Calculated properties

With LDA (VWN), we obtain for MoTiSe2Te2 [P2/m] (on the lattice of HfTiSe2Te2) a N(E) within ~0.2 eV of EF of 0.949 states/eV per atom, a degree of spin polarisation around EF of 1.43 % and a largest on-site spin moment of 0.439 μ_B.
With DFT-PBEsol, we obtain for CaAl2ZrO6 [R3] a V/N of 10 Å³ per atom.
With DFT-PBEsol, we obtain for Fr5HBr4 [I4/m] a calculated energy band gap of 2.6 eV.
With DFT-HSE06, we obtain for Hf2InN [P63/mmc] (+2% biaxial strain in the (11-20) plane) a lowest zone-centre optic mode frequency (negative when imaginary) of 47.72 cm-1.
Calculations on ZnZr2Ti [P4/mmm] with WC yield a V/N of 19 Å³ per atom.
Calculations on SrMgCdN2 [I4mm] (on the lattice of SrMgZnN2) with DFT-r2SCAN yield a calculated energy band gap of 0.5 eV.
With PET-OMat-S (machine-learned potential), we obtain for HfNbMo2 [Pm] a formation enthalpy of 0.0 eV per atom.
With DFT-r2SCAN, we obtain for BaAlIn3 [I4mm] an electron-phonon resistivity at 300 K of 21 μΩ-cm.
With DFT-HSE06, we obtain for SiO2 [R32] a V/N of 16 Å³ per atom. As measured, SiO2 (P3121) has a volume of 12.56 Å³/atom (diffraction).
Calculations on Cd4Hg2S4TeSe [P1] (+4.5% biaxial strain in the (001) plane) with DFT-r2SCAN yield a lowest zone-centre optic mode frequency (negative when imaginary) of 20.46 cm-1.
Calculations on BaMgAu2V2O8 [P-3] with DFT (LDA) yield a formation enthalpy of -2.3 eV per atom.
Calculations on Zr3Cu4Ga2 [P-62m] with DFT-r2SCAN yield a phonon resistivity ρph perpendicular to c at T = 300 K of 73.59 μΩ-cm, a c-axis electron-phonon resistivity at 300 K of 29.07 μΩ-cm, a total EPC strength λ of 0.332 and an electron mean free path λ (300 K) of 5.471 nm.
With optB88-vdW, we obtain for CdI2-type silicon(IV) sulfide [P-3m1] (-0.5% uniaxial strain along [11-20]) a lowest zone-centre optic mode frequency (negative when imaginary) of 224.9 cm-1.
With mBEEF, we obtain for ordered Ga0.25Al0.75As0.5P0.25Sb0.25 [Cm] (remark: doubtful: the cell isn't fully relaxed) a formation enthalpy of -0.5 eV per atom.
With PET-OMAD-S (machine-learned potential), we obtain for CrB-type vanadium monoboride (-2.4% uniaxial strain along [010], other dimensions held) (remark: without LO-TO splitting) an ω_max(Γ) of 790 cm-1.
Calculations on ScTiP2 [I41/amd] with DFT-HSE06 yield a calculated energy band gap of 0.0 eV.